orthorhombic tridymite (silica) (space group No. 20)
functional: non-SCC DFTB (tight binding)
cell volume per atom: 14 A^3/atom
experiment: volume 15.08 Å³/atom (diffraction)

cobalt rhodite (space group No. 227)
functional: CHGNet 0.3.0 (machine-learned potential)
cell volume per atom: 11 A^3/atom

wurtzite GaAs (space group P63mc)
functional: bond-order (force field)
cell volume per atom: 23 A^3/atom
experiment: GaAs (F-43m): volume 22.59 Å³/atom (diffraction)

ε-iron monosilicide (space group No. 198)
functional: GGA-PBEsol
cell volume per atom: 11 A^3/atom